Within optB88-vdW, Y3AuAl3Si2 [P-62m] is found to have a V/N of 19.9 Å³ per atom.
cubic Mg4GaNbO8 [F-43m] was studied in DFT (r2SCAN), where its V/N equals 10.6 Å³ per atom.
tetragonal Ag2AuCu [P4/mmm] was studied in DFT-LDA, where its V/N equals 15.0 Å³ per atom.
L12 Pt3Ni [Pm-3m] was studied in MACE-MPA-0 (machine-learned potential), where its V/N equals 14.6 Å³ per atom.
Within CHGNet 0.3.0+D3(BJ) (machine-learned potential), orthorhombic copper germanate (ε_[010] = -1%, uniaxial) (remark: not the ground state) is found to have a V/N of 11.8 Å³ per atom. As measured, unstrained CuGeO3 (Pmma) has a volume of 11.95 Å³/atom (diffraction).
Within DFT (PBEsol), orthorhombic Ru2C [Pnnm] is found to have a V/N of 11.1 Å³ per atom.
hexagonal NaPd3B [P6/mmm] was studied in r²SCAN+SOC, where its V/N equals 14.7 Å³ per atom.
SrO2 [Cmcm] was studied in MACE-MPA-0 (machine-learned potential) (remark: doubtful: it relaxed to a cell whose proportions differ from the given one's by over 8%), where its V/N equals 17.5 Å³ per atom. Experimentally, SrO2 (I4/mmm) has a volume of 13.76 Å³/atom (diffraction).
Within rMS-RPBEl, monoclinic Ba2SrCu6Al3 [C2/m] is found to have a V/N of 22.8 Å³ per atom.
Within PET-OMat-S+D3(BJ) (machine-learned potential), Ba2MgS2Br2 [I4/mmm] is found to have a V/N of 28.9 Å³ per atom.
Within HISS, tetragonal AgCo2Al3 [P4/mmm] is found to have a V/N of 12.8 Å³ per atom.
Within DFT (r2SCAN), orthorhombic VWAuPt [Pmmm] is found to have a V/N of 15.1 Å³ per atom.